{"compound": "HfPtZn", "space_group": "Cmcm, #63", "method": "DFT-HSE06", "volume [Å³ per atom]": 17}
{"compound": "GaBNSb", "space_group": "Pmc21, #26", "method": "BEEF-vdW", "volume [Å³ per atom]": 18}
{"compound": "TiRh2Al3", "space_group": "Pm, #6", "method": "DFT-PBEsol", "volume [Å³ per atom]": 14}
{"compound": "galena (PbS)", "method": "AFQMC", "volume [Å³ per atom]": 26, "measured": "volume 26.15 Å³/atom (diffraction)"}
{"compound": "CdSe", "space_group": "P3121, #152", "method": "SevenNet-l3i5 (machine-learned potential)", "remark": "doubtful", "volume [Å³ per atom]": 27, "measured": "CdSe (P63mc): volume 28.05 Å³/atom (diffraction)"}
{"compound": "IrCo2GeSi2", "space_group": "P4mm, #99", "method": "DFT-PBEsol", "volume [Å³ per atom]": 12}
{"compound": "BaMg2AgIn", "space_group": "I4mm, #107", "method": "DFT-PBEsol", "volume [Å³ per atom]": 27}
{"compound": "LaGe2", "space_group": "R-3m, #166", "method": "SCAN", "volume [Å³ per atom]": 25}
{"compound": "MgSnF6", "space_group": "Fm-3m, #225", "system": "at 4 GPa", "method": "PET-OMat-S (machine-learned potential)", "volume [Å³ per atom]": 15}
{"compound": "LiYRhSb", "space_group": "F-43m", "method": "DFT (LDA)", "volume [Å³ per atom]": 17}
{"compound": "MgO2", "space_group": "Immm, #71", "method": "vdW-DF3-opt1", "volume [Å³ per atom]": 10}
{"compound": "LaCuSb", "space_group": "P63/mmc, #194", "method": "DFT-PBEsol", "volume [Å³ per atom]": 24}
{"compound": "PbV2O6", "space_group": "P-31m", "method": "DFT-HSE06", "volume [Å³ per atom]": 13}
{"compound": "Ag2HgGeSe2Te2", "space_group": "Fmm2, #42", "system": "+3% uniaxial strain along [100]", "method": "SG4", "volume [Å³ per atom]": 29}
{"compound": "In2SnS5", "space_group": "P1, #1", "method": "DFT-PBEsol", "volume [Å³ per atom]": 29}
{"compound": "CdHfZn", "space_group": "I4mm", "method": "DFT-r2SCAN", "volume [Å³ per atom]": 19}
{"compound": "Sr2CaBN3", "space_group": "P4/mmm, #123", "method": "DFT-HSE06", "volume [Å³ per atom]": 17}
{"compound": "TiNbWAg", "space_group": "Pmmm, #47", "method": "TM", "volume [Å³ per atom]": 17}
{"compound": "L12 Pt3Al", "system": "-1.6% biaxial strain in the (110) plane", "method": "DFT-PBEsol", "volume [Å³ per atom]": 14}
{"compound": "Ge5Sn", "space_group": "Imm2", "method": "DFT-PBEsol", "volume [Å³ per atom]": 25}
{"compound": "TiPt2O6", "space_group": "P-31m, #162", "method": "SCAN", "volume [Å³ per atom]": 10}
{"compound": "Co3CuAl2", "space_group": "P4mm, #99", "method": "DFT-HSE06", "remark": "doubtful: the cell isn't fully relaxed", "volume [Å³ per atom]": 13}
{"compound": "Cd4PbS5", "space_group": "I4/mmm, #139", "method": "r2SCAN+SOC", "volume [Å³ per atom]": 22}
{"compound": "TaFePtPd", "space_group": "I-4m2, #119", "method": "MS1", "volume [Å³ per atom]": 14}
{"compound": "Nb11Cu", "space_group": "Immm, #71", "method": "DFT-PBEsol", "volume [Å³ per atom]": 17}
{"compound": "MgTe", "space_group": "R-3m, #166", "system": "-2% uniaxial strain along [11-20]", "method": "r2SCAN+rVV10", "volume [Å³ per atom]": 33, "measured": "unstrained MgTe (P63mc): volume 32.42 Å³/atom (diffraction)"}
{"compound": "CaPdTe", "space_group": "F-43m", "method": "WC", "volume [Å³ per atom]": 24}
{"compound": "cubic CdTe", "system": "+1.5% uniaxial strain along [110]", "method": "r2SCAN+D4", "volume [Å³ per atom]": 35, "measured": "unstrained CdTe (F-43m): volume 34.01 Å³/atom (diffraction)"}
{"compound": "LiGaCl4", "space_group": "I-4, #82", "method": "DFT-r2SCAN", "remark": "doubtful: two programs disagree under PBEsol", "volume [Å³ per atom]": 27}
{"compound": "SrTiPt2Al", "space_group": "I-4m2, #119", "method": "PET-MAD-S 1.6 (machine-learned potential)", "volume [Å³ per atom]": 20}
{"compound": "MoPt8", "space_group": "I4/mmm, #139", "method": "DFT-HSE06", "volume [Å³ per atom]": 15}
{"compound": "SrAs2Se3S", "space_group": "P1, #1", "method": "MS-PBEl", "volume [Å³ per atom]": 31}